Calculated properties

We ran optB86b-vdW on BP (P-6m2) and found that its volume per atom is 16.0 A^3/atom. As measured, BP (F-43m) has a volume of 11.68 Å³/atom (diffraction). When the (110) surface of orthorhombic tridymite (SiO2) (C2221) (13.2 Å film) is calculated with SevenNet-0+D3(BJ) (machine-learned potential), the surface energy per unit area is 1.85 J m-2. Experimentally, SiO2 (amorphous, fused silica) has a mean surface energy of 0.3 J/m² (approximate, solid-vapour). We ran PBE on the (11-20) surface plane of CoFe (P-6m2) (7.3 Å thick film) (remark: doubtful: it includes the strain energy of another functional's geometry) and found that its surface energy per unit area is 2.59 J m-2. When CaPbHfTiO6 (Pm) is calculated with PBEsol (remark: doubtful), the harmonic mean of the directional hole effective masses is 1.663 m_e. When a 2D sheet of Bi2Te2S (R-3m) (1-layer slab) is calculated with PET-OMat-S+D3(BJ) (machine-learned potential), the cleaving energy is 0.36 J m-2. We ran HSE06@PBE on a substitutional Mo impurity at the W site (next to 6 Se) in tungsten sulfoselenide (WSeS) (P-6m2) (1 in every 12 substituted) and found that its calculated widest DOS gap near the Fermi level EF is 0.991 eV and its calculated highest occupied to lowest unoccupied eigenvalue gap is 0.991 eV. As measured, WSeS (P3m1) has an optical gap of 1.84 eV (film, 1 layer, photoluminescence band centre). When the (11-20) surface of wurtzite ZnTe (P63mc) (10.7 Å film) is calculated with PBEsol, the surface energy per unit area is 0.30 J m-2. Experimentally, ZnTe (F-43m) has a surface energy of 0.56 J/m² ((110) face, fracture energy, fracture experiments). We ran r2SCAN+rVV10 on the (11-20) surface plane of alpha-molybdenum diboride (P6/mmm) (4.5 Å thick film) and found that its workfunction is 5.27 eV. We ran PBE on NaLaOSe (R3m) (remark: doubtful: the cell is unstable against strain in DFT) and found that its VRH Young's modulus is 57.48 GPa. We ran r2SCAN on BaCuP (P63/mmc) and found that its a-axis lattice constant is 4.192 Å and its c is 9.194 Å. In the lab, it shows a = 4.239 Å (X-ray diffraction). We ran PBE+D3(BJ) on F substituting for O (site 2 of 4) in RhPtO4 (P3m1) (1 in 16) and found that its a-axis lattice constant is 3.117 Å, its c is 8.500 Å, its mean dopant–neighbour distance over the 3 closest atoms is 2.216 Å and its ΔV/V (per-atom volumes) is 0.355 %. We ran PET-MAD-S 1.6 (machine-learned potential) on Sn2SiGe3 (Cm) and found that its enthalpy of formation is 0.06 eV per atom. We ran PBE+D3(BJ) on In2SeS (Cm) and found that its volume per atom is 24.5 A^3/atom. When a neutral S vacancy in Cd4SSe2Te (P3m1) (32-atom cell) is calculated with PBE0, the calculated widest DOS gap near the Fermi level EF is 1.799 eV and the calculated highest occupied to lowest unoccupied eigenvalue gap is 1.799 eV. When Ti2SiGe (C2/m) is calculated with r2SCAN, the enthalpy of formation is -0.49 eV per atom. When a neutral Nb vacancy (site 2 of 2) in HfTa2Nb2C5 (Cm) (30-atom cell) is calculated with PBE, the density of states within about 0.4 eV of the Fermi energy is 0.273 states/eV per atom. When Sc5InN6 (P-3m1) is calculated with PBEsol, the a-axis lattice constant is 3.187 Å and the c is 15.51 Å. We ran r2SCAN on LaCe2Ir9 (R3m) and found that its D_calc is 16.43 g/cc, its mean nearest-neighbour (NN) spacing is 2.755 Å, its a-axis lattice constant is 5.317 Å, its c is 26.61 Å, its mean interatomic distance between lanthanum and its 16 nearest neighbouring atoms is 3.248 Å and its mean interatomic distance between cerium and its 16 nearest neighbouring atoms is 3.269 Å. When Ga4AlSb5 (Imm2) is calculated with PET-OMat-S (machine-learned potential), the wavenumber of the lowest-lying optical phonon at the Brillouin zone centre (negative if imaginary) is 48.22 cm⁻¹. When a substitutional Sb impurity at the Se site (site 2 of 3) in Cu2SSe (P3m1) (11.1% Sb doping) is calculated with PBEsol, the density of states within about 0.4 eV of the Fermi energy is 0.334 states/eV per atom. We ran r2SCAN on the (110) surface plane of magnesium silicide (Mg2Si) (Fm-3m) (9.0 Å thick film) and found that its surface energy per unit area is 0.89 J m-2. When a neutral P vacancy in KSbP2S7 (C2) (pure-element reservoirs, 33-atom supercell) is calculated with r2SCAN+rVV10 (remark: doubtful: it includes the strain energy of another functional's geometry), the E_form is 2.15 eV. We ran HSEsol on a neutral N interstitial in spinel silicon nitride (28-site supercell) (remark: doubtful) and found that its total spin magnetic moment of the cell is 0.000 Bohr magnetons and its max. atomic spin moment ms is 0.000 Bohr magnetons. When FeCo4 (I4/mmm) is calculated with PBE, the enthalpy of formation is 0.02 eV per atom.